Computed values

| Formula | Symmetry | Method | Mean atomic volume [Å³/atom] | experiment |
|---|---|---|---|---|
| Si3C | R3m | PBE | 14.8 | - |
| monoclinic MoNbAs4 | C2/m | PBE | 16.6 | - |
| orthorhombic SiGeO4 | Cmmm | r2SCAN | 8.5 | - |
| Zr3CuPd3Si2 | P-62m | SevenNet-l3i5 (machine-learned potential) | 16.8 | - |
| rhombohedral PbSi3C3Sn | R3m | optB88-vdW | 15.7 | - |
| tetragonal WGeSi | I4mm | PET-OMat-S (machine-learned potential) | 14.5 | - |
| orthorhombic CrVO4 | Cmcm | PBE | 11.9 | volume 11.38 Å³/atom (diffraction) |
| monoclinic GeSb2SeTe3 | Cm | rev-vdW-DF2 | 29.9 | - |